DFT results

[BLYP] rhombohedral AlN2Sc in R3m, +0.8% uniaxial strain along [1-100]: calculated VBM–CBM gap = 3.14 eV
[PET-MAD-S 1.6 (machine-learned potential)] GaBAs2 in P-4m2, +2% biaxial strain in the (001) plane: orientation-averaged phonon thermal conductivity at 300 K = 55.64 W/(m·K), phonon thermal conductivity perpendicular to the c-axis at 300 K = 61.11 W/(m·K), κ_ph ∥ c at 300 K = 44.68 W/(m·K), isotropic average of the lattice thermal conductivity tensor at 300 K in the absence of isotopic disorder = 58.84 W/(m·K)
[TASK] bromellite (beryllium monoxide), at 6 GPa: m_e* = 0.59 m0
[DFT-PBEsol] cubic strontium dichloride, -3% uniaxial strain along [111]: volume = 27.2 Å³ per atom [experiment: unstrained SrCl2 (Fm-3m): volume = 28.30 Å³/atom (diffraction)]
[hybrid DFT (HSE06)] rhombohedral AlAsBN in R3m, -2% uniaxial strain along [0001]: calculated VBM–CBM gap = 1.13 eV
[DFT (LDA)] cubic PtSiTi in F-43m: volume = 16.3 Å³ per atom
[DFT (LDA)] rhombohedral Bi in R-3m: volume = 33.9 Å³ per atom [experiment: volume = 35.38 Å³/atom (diffraction)]
[DFT (LDA)] B2NP in Amm2, -4.5% uniaxial strain along [100], other dimensions held: strain energy E_s = 33.16 meV/atom, longitudinal stress in uniaxial tension (+) or compression (−) = -21.82 GPa
[DFT (LDA)] γ-vanadium dihydride in Fm-3m: density of states within about 0.2 eV of the Fermi energy = 0.442 states/eV per atom, Fermi-surface average of v_F = 3.570 10⁵ m/s, G_VRH = 101.0 GPa, polycrystalline Young's modulus (Hill) = 259.4 GPa, elastic stiffness c11 = 326.6 GPa, elastic stiffness c12 = 138.2 GPa
[revPBE+D3(BJ)] Al3PSb2 in I-4m2, +1.12% shear strain between [001] and [100]: calculated lowest direct band-gap energy E_dir = 0.910 eV
[DFT-PBEsol] tetragonal osmium(IV) oxide (OsO2) in P42/mnm (remark: without LO-TO splitting): ω_max(Γ) = 740 cm-1 [experiment: highest zone-centre phonon = 726 cm⁻¹ (single crystal, polarized Raman)]
[DFT-PBEsol] cubic CuLi2Sb in F-43m, -2% uniaxial strain along [111] (remark: without LO-TO splitting): ω_max(Γ) = 391 cm-1